DFT results

[DFT (LDA)] rhombohedral Al2CS (R3m), -1% uniaxial strain along [11-20]: computed VBM–CBM gap = 0.67 eV
[BLYP] orthorhombic Re3B (Cmcm), -1.5% uniaxial strain along [100]: computed VBM–CBM gap = 0.00 eV; vs measured: unstrained Re3B (Cmcm): band gap 0 eV (a metal, no gap)
[HSE06@PBE] Li2TaNbO6 (R3), at 2.5 GPa: computed VBM–CBM gap = 5.96 eV
[PBE+D3(BJ)] CdIn2O4 (Fd-3m), on the lattice of CdGa2O4: computed VBM–CBM gap = 1.65 eV
[DFT-PBEsol] Pb2ZrHfO6 (I4mm): computed VBM–CBM gap = 2.15 eV
[DFT (LDA)] hexagonal AgCdN (P-6m2): computed VBM–CBM gap = 0.00 eV
[DFT (LDA)] trigonal Co5Ni2Cu (P3m1): computed VBM–CBM gap = 0.00 eV
[DFT-HSE06] cubic KSrLaTeO6 (F-43m): computed VBM–CBM gap = 4.72 eV
[DFT-PBEsol] rhombohedral Rb4PtPd (R-3m), on the lattice of K4PtPd: computed VBM–CBM gap = 0.96 eV
[LAK] orthorhombic NaSn2 (Fmmm): computed VBM–CBM gap = 0.00 eV
[DFT-PBEsol] monoclinic ordered Sn0.25Ge0.375Si0.375 (Cm), +1.2% uniaxial strain along [100]: computed VBM–CBM gap = 0.00 eV
[DFT-PBE] rhombohedral NiCu3 (R-3m), -2% biaxial strain in the (0001) plane: computed VBM–CBM gap = 0.00 eV; vs measured: unstrained Cu0.75Ni0.25 (alloy, Fm-3m): band gap 0 eV (metallic, no gap)
[WC] tetragonal MgScTe2I (I-4m2): computed VBM–CBM gap = 0.83 eV
[DFT-HSE06] tetragonal ordered Zr0.5Ti0.5O2 (P-4m2), at 4 GPa: computed VBM–CBM gap = 4.00 eV; vs measured: Zr0.5Ti0.5O2 (alloy, Pbcn) at ambient pressure: band gap 3.65 eV (diffuse reflectance at room temperature)
[DFT (LDA)] rhombohedral IrCo (R-3m), -0.8% uniaxial strain along [11-20] (remark: not the ground state): computed VBM–CBM gap = 0.00 eV
[DFT-HSE06] RbLuTi2O6 (Amm2): computed VBM–CBM gap = 4.01 eV
[DFT-PBE] MgCrSi (C2): computed VBM–CBM gap = 0.00 eV
[DFT-PBE] Nb2CN (R-3m), +2% biaxial strain in the (10-10) plane: computed VBM–CBM gap = 0.00 eV
[r2SCAN+D3(BJ)] Ga6TeSe2S3, atomically thin sheet, -0.8% uniaxial strain along a shortest lattice vector: computed VBM–CBM gap = 2.39 eV
[DFT-PBE] Be3CdO4 (Amm2): computed VBM–CBM gap = 2.29 eV
[DFT-HSE06] hexagonal ZnS (zinc sulfide) (P63/mmc): computed VBM–CBM gap = 1.48 eV; vs measured: ZnS (zincblende, F-43m): band gap 3.68 eV (300 K)
[DFT-PBEsol] orthorhombic Mn2Fe3Pd7 (Fmmm), on the lattice of Mn2Fe3Ni7: computed VBM–CBM gap = 0.00 eV
[HSE03] triclinic ordered ZnS0.5Se0.25Te0.25 (P1): computed VBM–CBM gap = 1.71 eV
[HSE06@PBE] monoclinic HfSi2O6 (C2), +1.6% biaxial strain in the (001) plane: computed VBM–CBM gap = 6.67 eV
[PW91] hexagonal HfMoN2 (P-6m2): computed VBM–CBM gap = 0.00 eV
[GW (G0W0 from LDA)] InGaN2 (P3m1): computed VBM–CBM gap = 1.01 eV; vs measured: In0.5Ga0.5N (alloy, wurtzite, P63mc): band gap 1.75 eV (film, 295 K, optical absorption)
[DFT-r2SCAN] orthorhombic ordered Ge0.25Si0.75O2 (Immm), -1.5% biaxial strain in the (010) plane: computed VBM–CBM gap = 5.34 eV
[DFT-PBEsol] trigonal Cs2ZrWCl6 (P-3m1): computed VBM–CBM gap = 0.42 eV
[HSE06@PBE] rhombohedral ordered Si1.5Ge1.5N4 (R3): computed VBM–CBM gap = 4.61 eV
[DFT-HSE06] orthorhombic Nb3VO8 (Cmmm), +2.4% uniaxial strain along [001]: computed VBM–CBM gap = 0.00 eV
[PBEsol0] high-temperature clinoenstatite (magnesium metasilicate) (C2/c): computed VBM–CBM gap = 6.90 eV; vs measured: MgSiO3 (enstatite, Pbca): band gap 8.8 eV (300 K, normal-incidence specular reflectance)
[DFT-PBE] rhombohedral PbIn (R-3m): computed VBM–CBM gap = 0.00 eV; vs measured: PbIn (phase not stated): band gap 0 eV (a metal, no gap)